Simulation summary

formula; space group; case; theory; result; measured
Be4Se3O; No. 215; uniaxially strained by +2% along [110]; SOGGA11-X; computed smallest direct gap 4.438 eV; -
Mg3Zn3GeO8; No. 12; -; DFT-HSE06; computed smallest direct gap 3.999 eV; -
Zn2SeTe; No. 156; 0.5 GPa; RS-DDH; computed smallest direct gap 1.484 eV; ZnSe0.5Te0.5 (alloy, F-43m) at ambient pressure: band gap = 2.12 eV
Sc2AlN3; Pmmm; -; DFT-r2SCAN; computed smallest direct gap 0.803 eV; -
CdZn2Te3; No. 156; -; optB88-vdW; computed smallest direct gap 0.664 eV; -
post-perovskite MgGeO3; -; (010) biaxial strain, ε_∥ = +2%, ε_⊥ = 0; DFT-HSE06; computed smallest direct gap 4.295 eV; unstrained MgGeO3 (Pbca): optical gap = 5.68 eV (polycrystal, 295 K, diffuse reflectance)
Sr2HFCl2; P-4m2; -; TPSS; computed smallest direct gap 4.659 eV; -
La6MoO12; R-3; at 2 GPa; M11-L; computed smallest direct gap 2.725 eV; -
As4S3O; No. 1; -3% (001) biaxial strain; HSE06+D3(BJ); "computed smallest direct gap 1.580 eV; energy relative to the unstrained cell 11.78 meV/atom; mean in-plane stress, positive in tension -3.173 GPa"; -
ThTlInF6; No. 174; +3% (0001) biaxial strain; DFT-HSE06; "computed smallest direct gap 3.507 eV; energy relative to the unstrained cell 8.203 meV/atom; mean in-plane stress, positive in tension 2.301 GPa"; -
Ba2BiInS5; Cmc21; -; vdW-DF-cx; computed smallest direct gap 1.849 eV; -
BaCu2GeSe4; No. 23; -; DFT-HSE06; "computed smallest direct gap 1.254 eV; hole mass (harmonic mean over directions) 0.504 m_e"; BaCu2GeSe4 (P3121): band gap = 1.88 eV (powder)
Al7P2As2Sb3; No. 160; -; DFT-HSE06; "computed smallest direct gap 1.145 eV; hole mass (harmonic mean over directions) 0.297 m_e"; -
Cd3Al2Te6; No. 146; in the unit cell of Zn3Al2Te6; DFT-HSE06; computed smallest direct gap 2.269 eV; -
KNa3Se2; No. 115; -; DSH; computed smallest direct gap 3.964 eV; -
Sr2MgTeO6; No. 12; in the unit cell of Sr2PdTeO6; DFT-HSE06; computed smallest direct gap 3.907 eV; -
Al3P2As; Imm2; +1.5% biaxial strain in the (100) plane; DFT-HSE06; computed smallest direct gap 2.178 eV; -
AgAlS2; No. 156; +1.12% shear deformation between [0001] and [11-20]; DSH; computed smallest direct gap 3.072 eV; unstrained AgAlS2 (I-42d): band gap = 3.13 eV (single crystal, room-temperature gap)
SrPtO3; Imma; -; DFT-HSE06; computed smallest direct gap 1.401 eV; -
chalcopyrite ZnSnN2; I-42d; -; DFT-r2SCAN; computed smallest direct gap 0.405 eV; -
CsRbH2Te2; Pm; -; DFT-HSE06; "computed smallest direct gap 3.322 eV; hole mass (harmonic mean over directions) 0.793 m_e"; -
MgZnTe2; No. 31; -; HISS; computed smallest direct gap 3.028 eV; -
BeO; No. 136; (110) biaxial strain, ε_∥ = +4.5%, ε_⊥ = 0; optPBE-vdW; computed smallest direct gap 6.327 eV; "unstrained BeO (P63mc): band gap = 10.59 eV (ground-state structure, not zinc-blende; at Γ)"
BeHg2ZnTe4; No. 160; (10-10) biaxial strain, ε_∥ = +2.4%, ε_⊥ = 0; DFT-HSE06; "computed smallest direct gap 0.602 eV; energy relative to the unstrained cell 11.45 meV/atom; mean in-plane stress, positive in tension 2.380 GPa"; -
TiPdGe; F-43m; +0.75% biaxial strain in the (110) plane; GLLB-SC; computed smallest direct gap 1.549 eV; -
Ca3Sn2PbTe6; No. 12; -0.5% (001) biaxial strain; DFT-HSE06; "computed smallest direct gap 0.728 eV; energy relative to the unstrained cell 0.450 meV/atom; mean in-plane stress, positive in tension -0.443 GPa"; -
Cs2OsO2F4; C2/m; -2.4% uniaxial strain along [001]; DD-r²SCANH; computed smallest direct gap 5.586 eV; -
Ca4SnN4; No. 2; -; DFT-HSE06; computed smallest direct gap 2.206 eV; -
Sr2OIBr; No. 46; +1.5% (100) biaxial strain; DFT-HSE06; "computed smallest direct gap 4.604 eV; energy relative to the unstrained cell 1.608 meV/atom; mean in-plane stress, positive in tension 0.550 GPa"; -
ScSH; No. 187; -; DFT-HSE06; computed smallest direct gap 1.706 eV; -
CsRb2Au3As2; No. 166; -; GW (G0W0@r²SCAN); computed smallest direct gap 1.905 eV; -
MgCN2; No. 166; (0001) biaxial strain, ε_∥ = +2%, ε_⊥ = 0; DFT-PBEsol; computed smallest direct gap 4.360 eV; -